Computed values

crystal	space group	case	theory	remark	average volume per atom [Å3/atom]	experiment
NiPtFe5Mn	Amm2, No. 38	-	MACE-MPA-0 (machine-learned potential)	-	12.6	-
InCuRhZr	F-43m, No. 216	-	PET-OMat-S (machine-learned potential)	-	17.1	-
Pd6MnNb	P4/mmm, No. 123	at 10 GPa	DFT (r2SCAN)	-	14.4	-
AlAuNb2	I4/mmm, No. 139	-	rSCAN	-	16.8	-
AuLi3Te2	I4_132, No. 214	-	DFT (PBEsol)	-	22.1	-
Pb2SeTe	R-3m, No. 166	-	DFT (PBEsol)	-	30.8	-
Cs2SiS3	C2/m, No. 12	+3% uniaxial strain along [100]	DFT (r2SCAN)	-	34.3	-
Ti2Te	P63/mmc	-	hybrid DFT (HSE06)	-	19.7	-
TaCuB	Cmcm	at 8 GPa	PET-OMat-S (machine-learned potential)	-	11.2	-
NiGaLa2O6	R-3, No. 148	-	DFT (r2SCAN)	-	11.6	-
NbVFe6	P-6m2	-	DFT (PBEsol)	-	11.2	-
In2SnGeGa2Se6	Amm2, No. 38	+2.25% biaxial strain in the (001) plane	DFT (PBEsol)	-	23.6	-
thortveitite-type In2Si2O7	-	-	SevenNet-0 (machine-learned potential)	-	12.4	volume 11.89 Å³/atom (300 K, diffraction)
LuVNO	P4/mmm	+4.5% biaxial strain in the (001) plane	hybrid DFT (HSE06)	-	12.8	-
PtS	P4_2/m, No. 84	-	hybrid DFT (HSE06)	-	17.0	PtS (P42/mmc): volume 18.36 Å³/atom (diffraction)
Pt2Zr3Si4	C2/m, No. 12	+0.75% biaxial strain in the (010) plane	DFT (r2SCAN)	-	16.9	-
FeOsSrO6	P-31m, No. 162	-	SevenNet-l3i5 (machine-learned potential)	not the ground state	14.1	-
AlFe5Ti6	Immm, No. 71	at 8 GPa	DFT (r2SCAN)	-	12.7	-
NbScN2	P-3m1, No. 164	-	DFT (PBEsol)	-	10.7	-
TaNb2MoS8	Pmm2	-	r2SCAN+D3(BJ)	-	19.1	-
B2 PdTi	Pm-3m, No. 221	at 5 GPa	MEAM (force field)	-	15.1	PdTi (Pm-3m) at ambient pressure: volume 16.08 Å³/atom (diffraction)
Rb2GeCl4	C2/m, No. 12	-	PET-OMat-S (machine-learned potential)	-	31.0	-
C18H10F2N2O4	P-1, No. 2	at 1 GPa	r2SCAN+D3(BJ)	-	9.4	C18H10F2N2O4 (P-1) at ambient pressure: volume 10.92 Å³/atom (293 K, diffraction)
CdO	Fm-3m, No. 225	+2% biaxial strain in the (001) plane	revTPSS	-	13.5	unstrained CdO (Fm-3m): volume 12.95 Å³/atom (diffraction)